Calculations on titanium(IV) selenide (space group #186) with rev-vdW-DF2 yield a formation enthalpy of -1.14 eV/atom.
Calculations on Ca2TiS4 (space group #65) with DFT (PBEsol) yield a mean atomic volume of 23.2 Å³ per atom.
With our DFT code (PBE), we obtain for TiC metal gate on 1.8 nm HfO2 over a 0.7 nm SiO2 interfacial layer (3 N incorporated in the O plane, 3 Al and 1 Ga in the contact plane) a gate voltage at threshold of 0.606 V, a log₁₀ Jg of -5.64 A/cm², an effective metal work function of 4.81 eV and a work of separation (WoS) of 5.71 J m-2.
With r2SCAN+rVV10, we obtain for a (110)-oriented surface of cubic indium mononitride a VBM depth below vacuum of 5.34 eV.
With r2SCAN meta-GGA, we obtain for the (001) surface of NaIr2As2 (space group I4/mmm) a surface energy per unit area of 0.22 J m-2.
Experiment gives RuP2 (Pnnm) a volume of 14.42 Å³/atom (diffraction). Calculations on marcasite ruthenium diphosphide with r2SCAN+rVV10 yield a mean atomic volume of 14.5 Å³ per atom.
With Golden-rule ionisation rates on PBE orbitals with energies corrected to HSE06, we obtain for a 10 µm thick 4H-SiC layer with a doping concentration of 1 × 10¹⁶ cm⁻³ a hole ionization threshold of 4.32 eV.
With VASP (mBJ), we obtain for a layer of wurtzite-phase GaN 10 micrometres thick containing 2 × 10¹⁵ dopants per cubic centimetre a VBD of 2150 V and an electron drift velocity vd at breakdown of 0.981 10⁷ cm/s.